First-principles data

PET-OMat-S (machine-learned potential) predicts that the (10-10) surface of 4H-SiC (P63mc) (10.7 Å film, hydrogen-capped) has a surface energy referenced to the bulk and molecular H<sub>2</sub> of -0.164 J/m^2.
PBEsol predicts that a film with its surfaces parallel to the (001) planes of Ag1 Zr2 (about 12 Å thick, with Ti for the outermost Zr) has an average distance from each atom to its closest neighbor of 2.852 Å, a height difference Δz between the highest and lowest atoms of 9.258 Å and a nearest-neighbour separation between a substitutional atom and the host film of 2.760 Å.
r2SCAN gives VOCl (Pmmn) a DOS near E<sub>F</sub> (about ±0.4 eV) of 0.269 states/eV per atom, a degree of spin polarisation around E<sub>F</sub> of 100 % and a largest on-site spin moment of 1.858 Bohr magnetons. In the lab, VOCl (Pmmn) shows an ordered moment of 1.3 μB (for V, roughly, at 2 K, by neutron diffraction, on a powder).
r2SCAN gives neutral v<sub>O</sub> in ReO3-type tungsten trioxide (32-atom cell, W-rich) (remark: doubtful: it includes the strain energy of another functional's geometry) an E<sub>f</sub> of 0.6 eV.
PBEsol predicts that the (001) surface of GaTa4Se8 (F-43m) (15.5 Å film) has a DOS near E<sub>F</sub> (about ±0.2 eV) of 0.374 states/eV per atom.
PBEsol predicts that the (10-10) surface of Cr1 P1 Ti1 (P-62m) (22.0 Å film) (remark: doubtful) has a calculated band-gap energy of 0.0 eV.
r2SCAN+rVV10 predicts that a 2D form of ordered Sn<sub>0.5</sub>Ge<sub>0.5</sub>SSe (Pm) (3 layers) has a calculated band-gap energy of 0.3 eV.
PBEsol predicts that a 2D form of As1 Cl1 Ti1 (P3m1) (3 layers) (remark: doubtful) has an electron affinity χ of 4.6 eV.
PBEsol gives neutral O<sub>i</sub> in orthorhombic ruthenium diboride (24-atom cell, B-rich) an E<sub>f</sub> of 1.2 eV.
PBE predicts that a film with its surfaces parallel to the (11-20) planes of C1 Si3 (about 8 Å thick, with Sn for the outermost Si) has an electron work function of 4.0 eV.
PBEsol+D3 predicts that neutral Al<sub>Sb</sub> in Al3 As1 P1 Sb1 (P3m1) (24-atom cell, from the pure elements) (remark: doubtful: it includes the strain energy of another functional's geometry) has an E<sub>f</sub> of 1.8 eV.
PBEsol gives the (11-20) surface of ordered In<sub>0.5</sub>Al<sub>0.5</sub>P<sub>0.5</sub>As<sub>0.5</sub> (R3m) (12.2 Å film) a surface energy γ of 0.6 J/m^2.
PBEsol predicts that a 2D form of epsilon-molybdenum trioxide (2 layers) has an electron band mass of 0.59 m_e.
optB86b-vdW predicts that neutral N<sub>i</sub> in B2 nickel monoaluminide (32-atom cell) has a DOS near E<sub>F</sub> (about ±0.4 eV) of 0.392 states/eV per atom.
PBEsol predicts that the (110) surface of Mo2Pt3Pd (Pmm2) (9.0 Å film) has a surface energy γ of 2.3 J/m^2.
r2SCAN predicts that In<sub>Cd</sub> (site 3 of 5) in ordered CdSe<sub>0.4</sub>Te<sub>0.6</sub> (Cm) (1 in 15) has an a-axis length of 7.852 Å, a unit cell dimension b of 4.533 Å, a c lattice constant of 18.72 Å, a mean dopant–neighbour distance over the 4 closest atoms of 2.881 Å and a volume change per atom of 1.075 %.
PBE+D3(BJ) predicts that a 2D form of S4 Se2 Zr3 (C2/m) (2 layers) (remark: doubtful) has an electron band mass of 0.45 m_e.
PBEsol gives Au substituting for Cu in YCu2Er (Fm-3m) (1 in 16) a DOS near E<sub>F</sub> (about ±0.4 eV) of 1.572 states/eV per atom, a degree of spin polarisation around E<sub>F</sub> of -59.98 % and a largest on-site spin moment of 2.555 Bohr magnetons.
revTPSS gives C1 Hf1 Mo1 N1 (P3) a DOS near E<sub>F</sub> (about ±0.4 eV) of 0.305 states/eV per atom.
revTPSS gives HfZr2CN2 (Fmm2) (remark: doubtful: the k-mesh, or the interpolation on it, may be too coarse) a DOS near E<sub>F</sub> (about ±0.4 eV) of 0.241 states/eV per atom.
PBEsol predicts that the (11-20) surface of cadmium silicon phosphide (CdSiP<sub>2</sub>) (R3m) (5.9 Å film) has a surface energy γ of 0.5 J/m^2.
PBE predicts that Al3 As2 In3 P2 Sb2 (Cm) has a cell volume per atom of 27 Å3/atom.
PBE gives the (0001) surface of Mn3 Sn1 (P6<sub>3</sub>/mmc) (4.2 Å film) an electron work function of 4.4 eV.
HSE06@PBE predicts that the (001) surface of AlH3 (Pnnm) (8.6 Å film) has an electron affinity χ of 3.1 eV.
LAK gives neutral v<sub>C</sub> in C1 Si5 (P-6m2) (36-atom cell) (remark: doubtful: a label or description may not fit the structure that was computed) a DOS near E<sub>F</sub> (about ±0.4 eV) of 0.193 states/eV per atom.
PBEsol gives a vanadium dopant on a Nb site in WC-type niobium nitride (1 in 18) a DOS near E<sub>F</sub> (about ±0.4 eV) of 0.138 states/eV per atom.
PBE predicts that Al8 Co4 Ni1 Pt2 Ti1 (Imm2) has a formation energy per atom of -0.6 eV atom⁻¹.
r2SCAN predicts that manganese(II) oxide (MnO) (R-3m) has a largest on-site spin moment of 4.445 Bohr magnetons. In the lab, it shows an ordered moment of 4.7 μB (NaCl type, rhombohedrally distorted, for Mn).
PBE+D3 predicts that Bi<sub>Mg</sub> in ilmenite-type magnesium metasilicate (1 in 8) (remark: doubtful: it includes the strain energy of another functional's geometry) has a substitution energy of 8.8 eV.
PET-OMat-S (machine-learned potential) predicts that Al2 Ni1 (P-3m1) has a cell volume per atom of 14 Å3/atom.
PBEsol predicts that neutral v<sub>In</sub> (next to 3 As and 1 P) in CuPt-ordered InP<sub>0.5</sub>As<sub>0.5</sub> (28-atom cell) (remark: doubtful) has a total spin magnetic moment of the cell of 0.179 Bohr magnetons and a largest on-site spin moment of 0.032 Bohr magnetons.
PBEsol gives ordered ScZnIn<sub>0.5</sub>Ga<sub>0.5</sub>O<sub>4</sub> (Cm) a formation energy per atom of -2.2 eV atom⁻¹.